r2SCAN meta-GGA run on Cd3ZnTe2Se2 [Pm] finished: mean electron effective mass = 0.11 m_e
MACE-MPA-0 (machine-learned potential) run on Hf2NbNiSi4 [Pm] finished: lowest optical phonon at the zone centre (negative if imaginary) = 87.73 cm⁻¹
GFN1-xTB (tight binding) run on ordered Ge0.75Si0.25 [R3m], ε_biax = -3% in the (10-10) plane finished: volume = 23 Å³/atom
DFT (PBE) run on CaF2-type NiSi2, ε_[001] = +2.4%, uniaxial finished: volume = 13 Å³/atom; vs observed: unstrained NiSi2 (Fm-3m): volume = 13.17 Å³/atom (diffraction)
GFN1-xTB (tight binding) run on Ge (remark: without LO-TO splitting) finished: highest zone-center phonon frequency = 228 cm-1; vs observed: highest zone-centre phonon = 300.7 cm⁻¹ (diamond, single crystal, 298 K, Raman scattering)
DFT-LDA run on SrPbRu2O6 [Imm2] finished: density of states within about 0.4 eV of the Fermi level = 0.709 states/eV per atom, spin polarisation near the Fermi level = -12.35 %, largest spin moment on one atom = 0.922 μB
DFT (PBEsol) run on Zr2WMoN4 [Cm], -0.5% biaxial strain in the (001) plane finished: volume = 11 Å³/atom
SevenNet-l3i5 (machine-learned potential) run on B6N5P [Cm] (remark: doubtful: it includes the strain energy of another functional's geometry) finished: formation energy = -0.9 eV/atom
GFN1-xTB (tight binding) run on ordered AlP0.5As0.5 [R3m], ε_biax = -1.2% in the (0001) plane finished: volume = 21 Å³/atom
DFT (PBEsol) run on Ge2MgO6Zn [R3] finished: calculated smallest direct gap = 3.064 eV
r2SCAN meta-GGA run on CaCdO4Zn2 [Amm2], biaxially strained by +3% in the (010) plane, cell otherwise fixed finished: hole mass (harmonic mean over directions) = 0.726 m_e
DFT (PBEsol) run on CoNiPdPt [P4mm] finished: calculated band gap = 0.0 eV
DFT (PBE) run on Al2O6SnSr [Imm2] finished: density = 5.455 g/cm³, mean distance to the nearest neighbour = 1.968 Å, lattice constant a = 5.478 Å, lattice constant b = 7.576 Å, lattice constant c = 5.227 Å, mean distance from the Sn site to its 5 nearest neighbours = 2.117 Å
DFT (PBE) run on BaCaCu2O4 [Amm2], at 2 GPa finished: longest distance from Ca to its first shell of neighbours = 2.720 Å, change in volume = -2.440 %
r2SCAN meta-GGA run on Na2S6TeV3 [P-62m] finished: formation energy = -1.1 eV/atom
HSE06 hybrid DFT run on Ti2SSe3 [P3m1] finished: calculated band gap = 0.0 eV
DFT (PBEsol) run on CCrMo [I-4m2] finished: formation energy = 0.0 eV/atom
PBE+D3(BJ) run on Bi4Se3Te3 [Pm] finished: density = 7.915 g/cm³, mean distance to the nearest neighbour = 2.891 Å, lattice constant a = 11.83 Å, lattice constant b = 4.229 Å, lattice constant c = 12.21 Å, β of the conventional cell = 90.78 °
PET-OMAD-S (machine-learned potential) run on ordered In0.5Ga0.5N [R3m] (remark: without LO-TO splitting) finished: highest zone-center phonon frequency = 642 cm-1
GW (G₀W₀@PBE) run on SiSn [P63mc] finished: calculated smallest direct gap = 0.591 eV
DFT (PBEsol) run on GeSi5W3 [Cm], ε_[010] = -1.5%, uniaxial finished: volume = 14 Å³/atom
DFT-LDA run on InN4Ti3 [Pm-3m] finished: volume = 10 Å³/atom
PBEsol0 run on BaSrHf2O6 [I-42m], +2% biaxial strain in the (110) plane, other dimensions held finished: calculated band gap = 5.8 eV
HSE06@PBE run on GeHf2O6 [C222], ε_biax = +1% in the (100) plane finished: calculated smallest direct gap = 6.089 eV
WC run on AlGa2N3 [P3m1], shear strain of +6.75% between the [1-100] and [0001] directions finished: mean electron effective mass = 0.18 m_e
DFT (PBE) run on Fe2SeTe [Pmmn] finished: net magnetic moment = 0.8 μB/atom
DFT (PBEsol) run on epsilon-Bi2O3 [Pccn] (remark: doubtful) finished: lattice constant a = 4.935 Å; vs observed: a = 4.955, b = 12.73, c = 5.585 Å (293 K, diffraction, on the paper's own axes)
r2SCAN meta-GGA run on ordered Cd0.25Zn0.75O [Pm], ε_biax = -3% in the (001) plane finished: hole mass (harmonic mean over directions) = 0.420 m_e
r2SCAN meta-GGA run on AgAu4In2Sn [Pmm2], ε_[100] = -0.75%, uniaxial finished: lattice constant a = 3.579 Å, lattice constant b = 4.333 Å, lattice constant c = 10.67 Å, density = 12.49 g/cm³, mean distance to the nearest neighbour = 2.807 Å, shortest distance from Ag to its first shell of neighbours = 2.843 Å
HSE06@PBE run on SrPbF4 [R-3m], +2% biaxial strain in the (0001) plane finished: calculated band gap = 6.0 eV
DFT (PBE) run on InO4ScZn [R3m], biaxially strained by +1.5% in the (0001) plane, cell otherwise fixed finished: calculated smallest direct gap = 1.807 eV
PET-OMat-S (machine-learned potential) run on FeMnNb2 [P4/mmm] (remark: without LO-TO splitting) finished: highest zone-center phonon frequency = 261 cm-1